Calculated properties

GW (G0W0@PBE) predicts that CsPbBr2Cl (P4/mmm) (+2% biaxial strain in the (110) plane, other dimensions held) has a calculated direct band gap of 2.530 eV. Experiment gives unstrained CsPbBr2Cl (alloy, Pnma) a band gap of 2.59 eV.
DFT-HSE06 predicts that ordered Cd0.5Zn0.5O (P-4m2, tetragonal) (+2.4% biaxial strain parallel to (001)) has a calculated direct band gap of 1.498 eV.
HSE06@PBE gives InAlO3 (Imma, orthorhombic) (+2% (010) biaxial strain, out-of-plane dimension fixed) a calculated direct band gap of 2.959 eV.
PBE0@PBE gives a freestanding sheet of ordered AlSe0.5S0.5 a calculated direct band gap of 3.256 eV.
PW91 gives a sheet of Mg2SnBr6 a calculated direct band gap of 3.230 eV.
GW (G0W0@PBE) gives FeAsS (P21/c) (+4.5% shear strain between [100] and [010]) a calculated direct band gap of 1.090 eV. When unstrained FeAsS (P21/c) is measured, the band gap is 0.78 eV.
HSE06@PBE predicts that KCdCO3F (P-6m2, hexagonal) has a calculated direct band gap of 3.757 eV. Experiment gives it an optical gap of 5.46 eV (powder, UV-vis diffuse reflectance).
DFT (LDA) predicts that GaB2N3 (P3m1, trigonal) has a calculated direct band gap of 2.402 eV.